Simulation summary

When PdCd (P4/mmm, No. 123) is calculated with DFT (PBEsol) (remark: without LO-TO splitting), the top zone-centre optical mode is 186 cm⁻¹.
We ran r2SCAN meta-GGA on NbMoN2 (Imm2) (remark: without LO-TO splitting) and found that its top zone-centre optical mode is 578 cm⁻¹.
We ran MEAM (force field) on α-Ti (P63/mmc) (at 9 GPa) (remark: without LO-TO splitting) and found that its top zone-centre optical mode is 292 cm⁻¹.
We ran DFT (PBEsol) on TaNb$_2$ (Fd$\bar{3}$m, No. 227) (lattice parameters set to TaV$_2$ values) (remark: without LO-TO splitting) and found that its top zone-centre optical mode is 488 cm⁻¹.
We ran DFT (PBE) on TiSiC2 (R3m) (remark: without LO-TO splitting) and found that its top zone-centre optical mode is 740 cm⁻¹.
We ran r2SCAN meta-GGA on B2 WMo (Pm-3m) (remark: without LO-TO splitting) and found that its top zone-centre optical mode is 187 cm⁻¹.
We ran r2SCAN meta-GGA on WIrGe$_2$ (Fm$\bar{3}$m, No. 225) (remark: without LO-TO splitting) and found that its top zone-centre optical mode is 206 cm⁻¹.
We ran PET-OMAD-S (machine-learned potential) on AlB2-type VB$_2$ (P6/mmm, No. 191) (under uniaxial strain of +1.5% in the [11$\bar{2}$0] direction) (remark: without LO-TO splitting) and found that its top zone-centre optical mode is 921 cm⁻¹.
When VWCN (P3m1, No. 156) is calculated with DFT (PBEsol) (remark: without LO-TO splitting), the top zone-centre optical mode is 732 cm⁻¹.
We ran vdW-DF-cx on HfPtSi (F-43m) (remark: without LO-TO splitting) and found that its top zone-centre optical mode is 274 cm⁻¹.
When HfTiGe2 (P4/mmm) is calculated with DFT (PBEsol) (remark: without LO-TO splitting), the top zone-centre optical mode is 262 cm⁻¹.
We ran PET-OMAD-S (machine-learned potential) on defect chalcopyrite HgGa$_2$Te$_4$ (I$\bar{4}$, No. 82) (remark: without LO-TO splitting) and found that its top zone-centre optical mode is 216 cm⁻¹.
When TaWN (P3m1, No. 156) is calculated with DFT (PBEsol) (remark: without LO-TO splitting), the top zone-centre optical mode is 530 cm⁻¹.
We ran DFT (PBEsol) on NiAg2Al (F-43m) (remark: without LO-TO splitting) and found that its top zone-centre optical mode is 233 cm⁻¹.
We ran DFT (PBEsol) on cubic Tl2NaRhF6 (No. 225) (remark: without LO-TO splitting) and found that its top zone-centre optical mode is 537 cm⁻¹.
When cubic TaC (under biaxial strain of +1% in the (001) plane) is calculated with DFT (PBE) (remark: without LO-TO splitting), the top zone-centre optical mode is 547 cm⁻¹.
When TaWMo$_2$ (Cmm2, No. 35) is calculated with r2SCAN meta-GGA (remark: without LO-TO splitting), the top zone-centre optical mode is 249 cm⁻¹.
When TiRuRhAl (P4mm, No. 99) is calculated with DFT (PBEsol) (remark: without LO-TO splitting), the top zone-centre optical mode is 399 cm⁻¹.
Measurements on unstrained Si (4-layer polytype, P63/mmc) find a highest zone-centre phonon of 516 cm⁻¹ (powder, Raman at room temperature). When hexagonal diamond Si (+2.25% shear deformation between [1$\bar{1}$00] and [11$\bar{2}$0]) is calculated with RPBE (remark: without LO-TO splitting), the top zone-centre optical mode is 496 cm⁻¹.
When PbCdSe$_2$ (R$\bar{3}$m, No. 166) is calculated with DFT (PBEsol) (remark: without LO-TO splitting), the top zone-centre optical mode is 152 cm⁻¹.
We ran DFT (PBEsol) on half-Heusler ScAuSn (remark: without LO-TO splitting) and found that its top zone-centre optical mode is 208 cm⁻¹.
We ran r2SCAN meta-GGA on A15 V3Pt (Pm-3n) (remark: without LO-TO splitting) and found that its top zone-centre optical mode is 277 cm⁻¹.
When WMoGeSi (Pmm2) is calculated with DFT (PBEsol) (remark: without LO-TO splitting), the top zone-centre optical mode is 397 cm⁻¹.
When HfTaCN (P4/mmm) is calculated with DFT (PBEsol) (remark: without LO-TO splitting), the top zone-centre optical mode is 616 cm⁻¹.